Computed values

crystal  symmetry  system  experimental value  method  computed E_g^dir [eV]
SrS  -  (110)-cut slab, approximately 8 Å thick, with Ca on the outermost Sr sites  -  HSE06@PBE  3.378
trigonal In2AsSb(11-20)  P3m1  4.5 Å thick film  InAs0.50Sb0.50 (alloy, zinc blende, F-43m): band gap = 0.11 eV (film, 5 K, magneto-infrared transmission)  GGA-PBE  1.562
B2 KCl(110)  Pm-3m  7.9 Å thick film  bulk KCl (Fm-3m): optical gap = 7.8 eV (lowest absorption peak)  PBE0@PBE  6.161
monoclinic MgWO4  -  -  band gap = 4.06 eV (wolframite, direct, optical absorption)  GGA-PBE  3.404